Calculated properties

We ran DFT (r2SCAN) on ZnFe2W (Fm-3m, cubic) and found that its net magnetic moment is 0.0 μB/atom.
When WLiN2 (P6_3/mmc, hexagonal) is calculated with DFT (r2SCAN), the formation energy is -0.7 eV/atom.
We ran DFT (r2SCAN) on silver hexachlororhenate (Ag2ReCl6) (P-31m, trigonal) and found that its shear modulus is 8 GPa and its Young's modulus is 22 GPa.
When VLaP2 (Pnma, orthorhombic) is calculated with r2SCAN+rVV10, the formation energy is -1.2 eV/atom.
We ran DFT (r2SCAN) on BeCN2 (Cmc21) and found that its net magnetic moment is 0.0 μB/atom.
When CuScSi (11-20) (P-62m, hexagonal) is calculated with DFT (r2SCAN), the surface energy is 1.9 J/m2.
When ZrO2 (P21/c) is measured, the volume is 11.74 Å³/atom (diffraction). When zirconia (ZrO2) (I4/mmm, tetragonal) is calculated with DFT (r2SCAN), the volume is 15 Å³/atom.
We ran DFT (r2SCAN) on TaAuO4 (P4_2/mcm, tetragonal) and found that its density is 8.91 g/cm³, its energy above competing phases is 257 meV/atom and its cohesive energy is 5.40 eV/atom.